compound  space group  method  remark  result  measured
Cs2HfTe3  Cmcm  r2SCAN+rVV10  -  mass density 4.47 g cm⁻³; cohesive energy 3.72 eV per atom  -
Bi2Te  P-3m1  r²SCAN  -  mass density 8.33 g cm⁻³; energy relative to competing phases 5 meV per atom; cohesive energy 2.43 eV per atom; DOS(E_F) 0.04 per eV per atom  -
RbLuHgSe3  Cmcm  r2SCAN+rVV10  without LO-TO splitting  ω_max(Γ) 205 1/cm  -
CaAl2Si2-type BaCd2As2  -  r2SCAN+rVV10  -  computed VBM–CBM gap 0.74 eV  band gap = 0.4 eV (CaAl2Si2-type trigonal, ceramic, four-probe electrical resistivity versus temperature)
Rb3BrF  P3m1  rev-vdW-DF2  -  magnetic moment 0.00 μB per atom  -
CsRbCl2F2  I4mm  r²SCAN  -  mean refractive index change per unit pressure 23.14 10⁻³ per GPa; maximum stress-optic constant C 41.77 per TPa; maximum M_2 (longitudinal acoustic mode) 39.19 10⁻¹⁵ s³/kg  -
Cs2HgCdBr6  P-3m1  r2SCAN+rVV10  -  mass density 5.18 g cm⁻³; energy relative to competing phases 6 meV per atom; cohesive energy 2.59 eV per atom  -
SrLa2Cd2H2  I4/mmm  LDA  -  mass density 6.19 g cm⁻³; DOS(E_F) 0.62 per eV per atom  -